Simulation summary

r²SCAN+rVV10 gives orthorhombic SbAsSe3 [Pnma] a bulk modulus of 32 GPa.

DFT (r2SCAN) predicts that monoclinic Hf8C3N4 [C2/m] has a net moment of 0.00 μB per atom.

DFT (r2SCAN) gives a tetragonal Nb5Te4(210) slab [I4/m] (remark: perhaps lowered by a distortion) a surface energy of 0.40 J/m².

DFT (r2SCAN) predicts that Bi14CrO24 [P1] (remark: not an altermagnet) has a spin polarisation of a current along its best direction of 0.00 %, a largest altermagnetic splitting of 0.00 eV and a mean altermagnetic splitting of 0.000 eV.

DFT (r2SCAN) gives orthorhombic ordered Zr0.5Ti0.5NiH3 [Amm2] an energy of formation of -0.41 eV per atom.

Experiment gives CaRuO3 (Pnma) a volume of 11.29 Å³/atom (diffraction). DFT (r2SCAN) gives orthorhombic perovskite CaRuO3 a volume of 11.3 Å³ per atom.

r²SCAN+U gives InVO2 [C2/m] a shear modulus of 65 GPa and a Young's modulus of 169 GPa.

AFQMC on the volume (with the RPA's size correction) gives monoclinic ordered CuBSe1.5S0.5 [C2] a bulk modulus by AFQMC of 102.9 GPa, a volume by AFQMC of 16.09 Å³ per atom and a correction by AFQMC to the volume of -0.3 %.

AFQMC on cohesion (with the RPA's size correction) gives tetragonal Cu2BeGeS4 [I-4] a cohesive energy by AFQMC of 4.038 eV per atom and a share of the cohesive energy that comes from correlation of 44 %.

DFT-PBEsol gives tetragonal La3Si2 [P4/mbm] (along: 0 0 1) an ideal tensile strength of 12.5 GPa and a tensile strain at the peak stress of 28 %.

r²SCAN+rVV10 predicts that a hexagonal BiInO2(21-30) slab [P6_3/mmc] has a work function of 3.82 eV.

DFT (r2SCAN) predicts that rhombohedral ScFe3Co8Ga4 [R-3m] has a shear modulus of 93 GPa and a Young's modulus of 238 GPa.

r²SCAN+rVV10 gives a trigonal KLiSO4(10-10) slab an ionization potential of 5.63 eV.

DFT (r2SCAN) predicts that orthorhombic NiTi2O5 [Cmcm] has a density of 4.34 g/cm³, an energy above competing phases of 34 meV/atom and a cohesive energy of 6.29 eV/atom.

DFT (r2SCAN) predicts that cubic MnSc2O4 [Fd-3m] has a volume of 12.3 Å³ per atom.

DFT (r2SCAN) predicts that tetragonal RuIn3 [P4_2/mnm] has a volume of 22.5 Å³ per atom.

DFT (r2SCAN) gives monoclinic LiYO2 [P21/c] a calculated band gap of 4.85 eV.

derived from VASP (r²SCAN) and from the RPA on formation and cohesion (on r²SCAN's orbitals) gives rhombohedral Li6PdZn2 [R-3m] a disagreement between the RPA's formation energy and the functional's of 0.022 eV per atom.

hybrid DFT (HSE06) gives tetragonal Ba5Sb2O2 [P4/mmm] a calculated band gap of 0.87 eV.

Experimentally, Mn5Si3 (P63/mcm) has a band gap of 0 eV (metallic, no gap). r²SCAN+DMFT at 600 K with J = 0.5 eV and a fixed double counting, paramagnetic predicts that hexagonal Mn5Si3 [P63/mcm] (j: 0.5, double counting: fixed, bands: r2scan, kelvin: 600) has a paramagnet's gap by DMFT of 0.0 eV, a mass enhancement by DMFT of 1.50, an electronic heat capacity coefficient γ by DMFT, per formula unit of 31.1 mJ/(mol K²), a paramagnet's largest lasting local moment along one axis by DMFT of 0.48 μB and a largest instantaneous local moment along one axis by DMFT of 1.88 μB.

r²SCAN+DMFT at 600 K gives monoclinic Ca2CrNbO6 [P2_1/c] a magnetic ions' share of the states at the poorer edge of the gap by DMFT, taken as 0 if there is no gap or a wide band sets it of 46 %.

DFT (r2SCAN) predicts that orthorhombic Y3Co3Ga8 [Immm] has a density of 6.97 g/cm³, an energy above competing phases of 44 meV/atom, a cohesive energy of 4.03 eV/atom and a states at Fermi level of 0.31 per eV per atom.

DFT (r2SCAN) gives a hexagonal Hf5CuBi3(21-30) slab [P6_3/mcm] a work function of 4.00 eV.

BEEF-vdW gives orthorhombic Ho4AlS2 [Cmcm] (compare: mixture) a formation energy in BEEF-vdW of -1.238 eV per atom, a spread of the formation energy over BEEF-vdW's ensemble of 0.121 eV per atom, a spread of the energy above the mixture of its competing phases of 12 meV per atom and a share of the ensemble in which it lies below the mixture of its competing phases of 7 %.